At the GGA-PBEsol level, alpha-BiB₃O₆ [C2, monoclinic] shows a cell length c of 6.565 Å, a crystal density of 4.834 g/cm3, a ⟨d_NN⟩ of 1.452 Å and a β (conventional cell) of 105.2 degrees. Experimentally, it has a = 7.12, b = 4.995, c = 6.508 Å (four-circle X-ray diffraction, on the paper's own axes) and a density of 4.896 g/cm³. At the DFT-LDA level, CoAuAl₃ [P3m1, trigonal] (+2% uniaxial deformation along [0001]) shows a mean transverse strain ε_trans of -0.480 %. According to PBE+D3(BJ), Mg₂AsCl [R3m, rhombohedral] (keeping the Mg₂PCl lattice) has a softest optical mode frequency at q = 0 (negative if unstable) of 48.34 cm-1. At the GGA-PBEsol level, Ni3Ag3Sn2 [R3m] shows a density of states N(E) averaged over approximately E_F ± 0.2 eV of 0.554 states/eV per atom.